Simulation summary

| compound | space group | case | theory | remark | result | measured |
|---|---|---|---|---|---|---|
| ordered Hf0.25Zr0.75O2 | P-42m, #111 | biaxial ε_∥ = -1%, (001) plane | PBEsol | - | energy relative to the unstrained cell 4.339 meV/atom; mean in-plane stress, positive in tension -5.972 GPa | - |
| Mn2SeTe | P-4m2 | - | PBEsol | not the ground state; doubtful | density of states within about 0.2 eV of the Fermi level 0.538 states/eV per atom; spin polarisation near the Fermi level -36.86 % | - |
| BaK2S2 | P-3m1 | - | GW (G₀W₀@PBE) | - | calculated band gap 4.21 eV | - |
| Cd2TiSnO6 | R3, #146 | biaxial ε_∥ = +1%, (0001) plane | PET-OMAD-S (machine-learned potential) | - | energy relative to the unstrained cell 2.244 meV/atom; mean in-plane stress, positive in tension 2.914 GPa | - |
| TlInSeTe | Ima2, #46 | biaxial ε_∥ = -2%, (010) plane | PET-OMAD-S (machine-learned potential) | - | volume 28.8 Å³/atom | - |
| Cd2Bi | P6/mmm, #191 | using the In2Bi cell parameters | PBEsol | doubtful | density of states within about 0.2 eV of the Fermi level 0.553 states/eV per atom | - |
| ordered Bi2S1.5Te1.5 | R3m, #160 | - | LDA | - | formation energy -0.39 eV/atom | - |
| CsNC | Amm2 | - | LDA | - | electron effective mass 0.99 m_e | - |
| cubic PbZrO3 | - | Pm-3m starting model | PBE | - | volume 14.6 Å³/atom | PbZrO3 (Pbam): volume 14.25 Å³/atom (300 K, diffraction) |
| Ta3Mo3Ga2C4 | P3m1, #156 | - | PBEsol | - | density 11.25 g/cm³; mean distance to the nearest neighbour 2.242 Å; lattice constant a 3.062 Å; lattice constant c 18.51 Å; mean distance from the Ga site to its 12 nearest neighbours 2.917 Å | - |
| Tl3ClBr2 | P-6m2, #187 | shear strain of +3.38% between the [0001] and [1-100] directions | PBEsol | - | energy relative to the unstrained cell 1.546 meV/atom; shear stress 0.435 GPa | - |
| LiAgGa2 | Fm-3m, #225 | using the LiPdGa2 cell parameters | SevenNet-l3i5 (machine-learned potential) | - | lowest optical phonon at the zone centre (negative if imaginary) 114.5 cm⁻¹ | - |
| ZrPtSe4 | P2/m, #10 | - | PBE+D3(BJ) | - | volume 22.1 Å³/atom | - |
| InNiO3 | P63/mmc, #194 | - | MACE-MPA-0 (machine-learned potential) | - | volume 11.8 Å³/atom | - |
| Ba2SrNb3O9 | P-3m1, #164 | - | PBE | - | formation energy -2.85 eV/atom | - |
| KScTi2O6 | P4/mmm, #123 | - | MACE-MPA-0 (machine-learned potential) | without LO-TO splitting | highest zone-center phonon 859 cm-1 | - |
| CdInAlO4 | R3m, #160 | -1% uniaxial strain parallel to [11-20] | PBEsol | - | calculated band gap 0.99 eV | - |
| Cd2Ga2O5 | P-3m1 | at 4 GPa | LDA | without LO-TO splitting | highest zone-center phonon 549 cm-1 | - |
| HfTaMoSi6 | P2 | +3.6% biaxial strain in the (100) plane, other dimensions held | AM05 | - | density of states within about 0.2 eV of the Fermi level 0.321 states/eV per atom | - |
| Cr3Ga | Pm-3n, #223 | - | r2SCAN | - | density of states within about 0.2 eV of the Fermi level 0.644 states/eV per atom | - |
| ScMg2Se3F | P-6m2 | +1.5% biaxial strain in the (0001) plane | rSCAN | - | energy relative to the unstrained cell 4.642 meV/atom; mean in-plane stress, positive in tension 2.712 GPa | - |
| epsilon-GaSe | - | - | GW (G₀W₀@PBEsol) | - | calculated band gap 1.57 eV | band gap 2.1 eV (layered bulk, photoluminescence) |
| Sr2TiSnO6 | P4/mmm, #123 | using the Ba2TiSnO6 cell parameters | SCAN | - | calculated smallest direct gap 3.177 eV | - |
| CaHF | F-43m | - | LDA | - | formation energy -2.47 eV/atom | - |